crystal, symmetry, system, theory, remark, result, expt.
spinel CdCr2S4, Fd-3m, "neutral Cr-on-Cd antisite, 28-atom cell", DFT-PBE, -, calculated gap between filled and empty levels 0.000 eV, -
Bi2 Ga1 Sb1 Te6, Cm, -, rev-vdW-DF2, -, volume 33 Å³/atom, -
S1 Se1 Sn1, P3m1, -, rev-vdW-DF2, -, calculated band gap 0.7 eV, "S1 Se1 Sn1 (alloy, P-3m1): band gap 1.59 eV (nanostructure, diffuse reflectance)"
WMoS2Se2, Pm, "sheet, 2 layers", DFT (LDA), -, calculated smallest direct gap 1.414 eV, "WMoS2Se2 (alloy, P63/mmc): optical gap 1.74 eV (nanostructure, UV-Vis absorbance)"
Ge1 Ir1 Rh1 Zn1, F-43m, "(110) facet, 8.6 Å thick", DFT-PBE, -, calculated band gap 0.0 eV, -
BaAl4, I4/mmm, "Zn substituting for Al (5-fold site), 1 in 20", WC, -, density of states within about 0.4 eV of the Fermi level 0.283 states/eV per atom, -
Ge1 Pd2 Si1, Cm, -, DFT-r2SCAN, doubtful: it includes the strain energy of another functional's geometry, formation energy -0.4 eV/atom, -
α-LiH2N, -, "neutral V(Li) defect (4-fold site), 32-atom host supercell, chemical potentials taken from the elemental phases", MACE-MPA-0+D3(BJ) (machine-learned potential), -, formation energy 2.2 eV, -